Measurements on unstrained CsK2Sb (Fm-3m) find a band gap of 1.0 eV. We ran DFT-r2SCAN on cubic CsK2Sb (-3% biaxial strain in the (001) plane) and found that its theoretical band gap is 1.6 eV.

We ran DFT-PBEsol on tetragonal MgCuZn2 [P4/mmm] and found that its theoretical band gap is 0.0 eV.

When monoclinic ordered GeS1.5Se0.5 [Pm] (-1% biaxial strain in the (100) plane) is calculated with DFT (LDA), the volume is 19 Å³ per atom.

We ran r2SCAN+D3(BJ)-ATM on trigonal ZrHfAlC [P-3m1] (on the lattice of ZrNbAlC) and found that its density of states within about 0.2 eV of the Fermi level is 0.314 states/eV per atom.

When trigonal MgCd5Se4Te2 [P31m] is calculated with DFT-PBEsol, the volume is 30 Å³ per atom.

We ran r2SCAN+SOC on rhombohedral Li7TaO6 [R3] (-0.75% biaxial strain in the (11-20) plane) and found that its theoretical smallest direct gap is 5.185 eV.

We ran TPSS on KCdP [P63/mmc] and found that its theoretical smallest direct gap is 0.364 eV.

We ran PET-OMat-S (machine-learned potential) on trigonal ScPd2CuGa2 [P-3m1] and found that its lowest optical phonon at the zone centre (negative if imaginary) is 54.08 cm⁻¹.

When rhombohedral AlSc3O6 [R3] is calculated with r2SCAN+rVV10, the formation energy is -3.7 eV per atom.

We ran DFT-PBEsol on Ni7Au [Fm-3m] and found that its elastic constant C44 is 128.0 GPa, its largest spin moment on one atom is 0.688 μB, its Poisson's ratio (Hill average) is 0.315, its longitudinal speed of sound in a polycrystal is 5.539 km/s, its transverse speed of sound in a polycrystal is 2.876 km/s and its elastic Debye temperature is 427.3 K.

We ran DFT-PBEsol on ferroelectric LiTaO3 (-3% uniaxial strain along [0001]) (remark: without LO-TO splitting) and found that its highest zone-center phonon is 915 cm⁻¹.

We ran SCAN+rVV10 on cubic LiMgHgP [F-43m] and found that its electron effective mass is 0.14 electron masses.

In experiments on AgAlSe2 (I-42d), the volume is 23.83 Å³/atom (diffraction). When chalcopyrite AgAlSe2 is calculated with DFT-r2SCAN, the volume is 25 Å³ per atom.

When SeP2O6F2 [P-3] is calculated with rVV10, the lowest optical phonon at the zone centre (negative if imaginary) is 46.80 cm⁻¹.

When cubic Ba2RuZnO6 [Fm-3m] (+2% uniaxial strain along [111]) is calculated with DFT-HSE06 (remark: not the ground state; doubtful: the run may have ended in a false, metastable or unconverged electronic or spin state), the density of states within about 0.2 eV of the Fermi level is 0.309 states/eV per atom and the energy relative to the unstrained cell is -2.748 meV/atom.

We ran DFT-r2SCAN on SnSi4GeC4 [Cm] and found that its density of states within about 0.4 eV of the Fermi level is 0.082 states/eV per atom, its highest zone-centre vibration of the computed cell is 841.2 cm⁻¹ and its energy of mixing from SnSi4Ge5 and SnSi4C5 in the Imm2 structure is 207.1 meV/atom.